DFT results

r²SCAN+rVV10 predicts that LaEuN2 (space group R-3m) has a net magnetic moment of 1.50 μB/atom.
r²SCAN predicts that Ce₃Rh₄ (14-50) (space group R-3, no. 148) has a surface energy of 1.07 J/m2.
r²SCAN predicts that LaMn₂Ge₂ (112) (space group I4/mmm, no. 139) has a surface energy of 1.24 J/m2.
G0W0 from r²SCAN (with r²SCAN's spin-orbit coupling added) predicts that CaSnBr₄ (space group C2/m, no. 12) has a calculated least direct gap by G0W0 with spin-orbit coupling of 4.28 eV and a calculated excess of the least direct gap over the band gap by G0W0 with spin-orbit coupling of 0.11 eV.
RPBE gives ScPdP (210) (space group Pnma, no. 62) (remark: on (210), next to P and Sc) a barrier to splitting adsorbed N2 in RPBE of 2.80 eV, a barrier to splitting gaseous N2 in RPBE of 2.58 eV and a transition-state energy for splitting N2 in RPBE of 2.581 eV.
r²SCAN predicts that hexagonal close-packed magnesium has a formation energy of 0.00 eV/atom.
r²SCAN+rVV10 gives SmCo₄Sn₆ (space group I-42m, no. 121) (remark: 4f moments left out) a largest atomic moment of 0.54 μB, a magnetisation of 0.11 T, a size of the spin polarisation at Fermi level of 8 % and a lead of parallel spins over the best other order of 10 meV per magnetic atom.
r²SCAN predicts that Fe₈Al (301) (space group I4/mmm, no. 139) has a work function of 4.78 eV.
r²SCANh gives Ag₂ZnSiSe₄ (space group I-4, no. 82) a volume of 24.1 Å³/atom.
r²SCAN+rVV10 predicts that the (0001) surface of PdTe2 (space group P-3m1) has a work function of 4.88 eV.
RPBE gives Pd₉Te₄ (110) (space group P2₁/c, no. 14) an adsorption energy of H by RPBE of 0.06 eV, an adsorption energy of CO by RPBE of -0.955 eV and an adsorption energy of H less that of CO by RPBE of 1.02 eV.
r²SCAN gives KC₄O₃N₂H₄I (space group P2₁/c, no. 14) a volume of 14.5 Å³/atom.
HSE06+TS (on r²SCAN+D4's structures) gives Te₂SeO₇ (space group Pmn2₁, no. 31) (scheme: MBD, parts: layers) an exfoliation energy in HSE06+TS of 35.4 meV/Å².
r²SCAN gives Hf₂Rh₅In (space group Pbam, no. 55) a formation energy of -0.86 eV/atom.
r²SCAN gives α-yttrium (0001) (remark: on (0001), at a higher saddle than the lowest, with the bond at 1.50 Å) a transition-state energy for splitting N2 in r2SCAN of -2.338 eV.
r²SCAN predicts that a dilute Ta solute in Ti4GaN2 (space group Cmcm) has a heat of solution of Ta of 0.11 eV, a heat of solution of Ta at saturation of 0.21 eV and a change of volume by one atom of Ta of 1.6 Å³.
r²SCAN+rVV10 gives ordered GaSb₀.₇₅As₀.₂₅ (space group I-42m, no. 121) a bulk modulus of 60 GPa.
r²SCAN predicts that TbCoC (110) (space group P4₂/mmc, no. 131) has a work function of 3.26 eV.
r²SCAN gives a neutral Nb vacancy in ordered Ta₀.₅Nb₀.₅O₂ (space group C2/m, no. 12) a change of the net moment by a vacancy of 1 μB.
r²SCANh gives Ga₁₈O₁₈(AsO₄)₅(PO₄) (space group P1, no. 1) a net magnetic moment of 0.00 μB/atom.
HSE06 predicts that a neutral O vacancy in double perovskite Pb₂MgTeO₆ (space group Fm-3m, no. 225) has a change of the net moment by a vacancy of 0.00 μB.
r²SCAN predicts that a Ne interstitial defect in Re₂RhPt₈ (space group C2/m, no. 12) has a binding energy of one added Ne atom of -7.83 eV, a volume that one added Ne atom takes up of 20.5 Å³ and a change of the cell's net moment with one Ne atom added of 0.00 μB.
LDA gives Ba₃Ge₅ (space group Cmcm, no. 63) (compare: mixture) a volume in LDA of 26.85 Å³ per atom and a formation energy in LDA of -0.638 eV per atom.
r²SCAN+rVV10 gives Mg2ZnAs2 (space group P3m1) a formation energy of -0.60 eV/atom.
r²SCAN+rVV10 gives a H interstitial defect in Ba₂Zn₂P₃ (space group C2/m, no. 12) (remark: in a cell of 28 atoms, may include the filling of a band) a binding energy of one added H atom of -0.57 eV.
r²SCAN+rVV10 predicts that K₂Pb₂Ge₂O₇ (space group P-3, no. 147) has a formation energy of -1.80 eV/atom.
r²SCAN gives the (20-21) surface of hcp Al (space group P63/mmc) a surface energy of 0.93 J/m2. Measurements on Al (Fm-3m) find a mean surface energy of 1.1 J/m² (300 K, approximate).
an estimate of Ce³⁺'s light (r²SCAN+U ΔSCF and a learned potential's force constants) gives lanthanum lutetium oxide (LaLuO₃) (space group Pnma, no. 62) an estimated Stokes shift of Ce³⁺ of 0.31 eV and an estimated width of each of Ce³⁺'s two emission bands at 300 K of 217 meV.
r²SCAN predicts that MgHf₃N₄ (100) (space group Pm-3m, no. 221) (remark: on the MgHfN2 side of (100), O next to Hf, H to N) has an energy of H2O's fragments side by side in r2SCAN of -1.44 eV.
r²SCAN+rVV10 predicts that Sr₃GaN₃ (space group P6₃/m, no. 176) has a formation energy of -0.86 eV/atom.
r²SCAN predicts that a Be interstitial defect in sodium gallate (NaGaO₂) (space group Pbca, no. 61) (remark: with the framework broken) has a binding energy of one added Be atom of -1.52 eV.
HSE06 gives LuCu₂O₄ (space group I4₁/a, no. 88) a volume of 10.6 Å³/atom.